We ran r2SCAN on PbGe2SSe2 in Imm2 (at a pressure of 2 GPa) and found that its lattice constant a is 3.931 Å, its lattice constant b is 5.705 Å, its lattice constant c is 12.70 Å, its density is 6.324 g/cm³, its mean distance to the nearest neighbour is 2.660 Å and its shortest distance from S to its first shell of neighbours is 2.754 Å.
We ran r2SCAN on Pd3Zn2In in P4/mmm and found that its lattice constant a is 3.035 Å, its lattice constant c is 9.880 Å, its density is 10.31 g/cm³, its mean distance to the nearest neighbour is 2.673 Å, its shortest distance from Pd to its first shell of neighbours is 2.638 Å and its longest distance from Pd to its first shell of neighbours is 3.068 Å.
When Sn7Si2C3 in P3m1 (at 4 GPa) is calculated with r2SCAN, the lattice constant a is 3.254 Å, the lattice constant c is 26.22 Å, the density is 6.377 g/cm³, the mean distance to the nearest neighbour is 2.329 Å, the shortest distance from Sn to its first shell of neighbours is 2.083 Å and the longest distance from Sn to its first shell of neighbours is 3.619 Å.
When BaIrRhO6 in P312 is calculated with r2SCAN, the lattice constant a is 5.290 Å, the lattice constant c is 5.555 Å, the density is 6.519 g/cm³, the mean distance to the nearest neighbour is 2.028 Å, the shortest distance from O to its first shell of neighbours is 1.942 Å and the longest distance from O to its first shell of neighbours is 1.962 Å.
We ran r2SCAN on WGeO4 in P4/mmm (at a pressure of 6 GPa) and found that its lattice constant a is 3.401 Å, its lattice constant c is 4.875 Å, its density is 9.436 g/cm³, its mean distance to the nearest neighbour is 2.087 Å, its shortest distance from W to its first shell of neighbours is 2.084 Å and its longest distance from W to its first shell of neighbours is 2.084 Å.
When Cr2CdC in Cm (moments aligned ↑↑↓) is calculated with PBEsol, the lattice constant a is 4.966 Å, the lattice constant b is 2.868 Å, the lattice constant c is 6.914 Å, the density is 7.935 g/cm³ and the mean distance to the nearest neighbour is 2.172 Å.
We ran r2SCAN on B8 AlP (-1.5% (11-20) biaxial strain) and found that its lattice constant a is 3.563 Å, its lattice constant c is 5.631 Å, its density is 3.070 g/cm³, its mean distance to the nearest neighbour is 2.487 Å, its shortest distance from P to its first shell of neighbours is 2.487 Å and its longest distance from P to its first shell of neighbours is 2.512 Å. Experimentally, unstrained AlP (cubic, F-43m) has a density of 2.4 g/cm³ (300 K).
We ran r2SCAN on Nb3Mo2Ru in Cmmm (+1.5% (001) biaxial strain) and found that its lattice constant a is 4.586 Å, its lattice constant b is 13.79 Å, its lattice constant c is 6.338 Å, its density is 9.470 g/cm³, its mean distance to the nearest neighbour is 2.780 Å and its shortest distance from Ru to its first shell of neighbours is 2.783 Å.
When CuRh2Se4 in Fd-3m is calculated with r2SCAN, the lattice constant a is 10.31 Å, the density is 7.099 g/cm³, the mean distance to the nearest neighbour is 2.420 Å, the shortest distance from Rh to its first shell of neighbours is 2.487 Å and the longest distance from Rh to its first shell of neighbours is 2.487 Å. As measured, it has a = 10.264 Å (cubic spinel, 300 K, powder XRD).
We ran HSE06+D3 on C4H2N4S4 in C2/c (at a pressure of 1.5 GPa) and found that its lattice constant a is 9.324 Å, its lattice constant b is 4.720 Å, its lattice constant c is 17.42 Å, its density is 2.062 g/cm³, its mean distance to the nearest neighbour is 1.359 Å and its shortest distance from H to its first shell of neighbours is 1.082 Å. Experimentally, C4H2N4S4 (C2/c) has a = 9.706, b = 4.898, c = 18.008 Å (single crystal, 291 K, single-crystal X-ray diffraction, on the paper's own axes).
We ran PBEsol on NbIr2Co in P4/mmm and found that its lattice constant a is 3.818 Å, its lattice constant c is 3.761 Å, its density is 16.24 g/cm³ and its mean distance to the nearest neighbour is 2.680 Å.
When UO2Br in Cmcm (+0.8% uniaxial strain along [100]) is calculated with rVV10, the lattice constant a is 4.202 Å, the lattice constant b is 20.14 Å, the lattice constant c is 4.020 Å, the density is 6.831 g/cm³, the mean distance to the nearest neighbour is 2.343 Å and the shortest distance from Br to its first shell of neighbours is 2.981 Å. In experiments on UO2Br (Cmcm), a = 4.106, b = 20.2, c = 3.98 Å (diffraction, on the paper's own axes).
We ran r2SCAN on In2PSb in P-4m2 (at 1.5 GPa) and found that its lattice constant a is 5.449 Å, its lattice constant c is 3.197 Å, its density is 6.688 g/cm³, its mean distance to the nearest neighbour is 2.809 Å, its shortest distance from In to its first shell of neighbours is 2.753 Å and its longest distance from In to its first shell of neighbours is 3.377 Å.
We ran r2SCAN on CaPtInSn in Cmc21 (at a pressure of 2 GPa) and found that its lattice constant a is 4.412 Å, its lattice constant b is 10.69 Å, its lattice constant c is 7.483 Å, its density is 8.818 g/cm³, its mean distance to the nearest neighbour is 2.810 Å and its mean distance from the Pt site to its 9 nearest neighbours is 2.894 Å.
We ran r2SCAN on Ba4Hf3TiO12 in Amm2 and found that its lattice constant a is 16.41 Å, its lattice constant b is 5.862 Å, its lattice constant c is 5.876 Å, its density is 7.781 g/cm³ and its mean distance to the nearest neighbour is 2.190 Å.
When InCuO in Cmme is calculated with PBEsol, the lattice constant a is 5.946 Å, the lattice constant b is 8.509 Å, the lattice constant c is 4.037 Å, the density is 6.321 g/cm³, the mean distance to the nearest neighbour is 1.992 Å and the shortest distance from O to its first shell of neighbours is 1.819 Å.